Na$_6$CS (space group Pmmm, no. 47) by PBE+D3 -> density of states within about 0.2 eV of the Fermi level 0.304 states/eV per atom
AgBi$_2$ (space group I4/mmm, no. 139) by revPBE -> density of states within about 0.2 eV of the Fermi level 0.523 states/eV per atom, mean Fermi velocity 9.260 10⁵ m/s
molybdenum monocarbide (space group F-43m, no. 216) by LDA+SOC -> density of states within about 0.2 eV of the Fermi level 0.577 states/eV per atom
Sr2Fe2OS2F2 (space group I4/mmm), spins ferromagnetic by DFT (PBEsol) -> density of states within about 0.2 eV of the Fermi level 0.441 states/eV per atom, spin polarisation near the Fermi level -53.63 %, largest spin moment on one atom 3.326 μB [lab value: Sr2Fe2OS2F2 (I4/mmm): ordered moment = 3.3 μB (for Fe, 12 K, neutron powder diffraction)]
ordered TiSi$_{0.75}$Ge$_{0.25}$ (space group P2/m, no. 10), uniaxial [001] strain of +1.6% by rSCAN -> density of states within about 0.2 eV of the Fermi level 0.486 states/eV per atom
B2 CoGa (space group Pm-3m) by DFT (PBE) -> density of states within about 0.2 eV of the Fermi level 0.614 states/eV per atom, mean Fermi velocity 2.564 10⁵ m/s
MnCrGa$_2$ (space group Fm-3m, no. 225) by r²SCAN+rVV10 -> density of states within about 0.2 eV of the Fermi level 0.420 states/eV per atom, mean Fermi velocity 4.294 10⁵ m/s, spin polarisation near the Fermi level -58.48 %, largest spin moment on one atom 2.480 μB
KSc$_3$VP$_4$ (space group P-43m, no. 215), -1.2% equibiaxial strain in (001) by r2SCAN meta-GGA -> density of states within about 0.2 eV of the Fermi level 0.818 states/eV per atom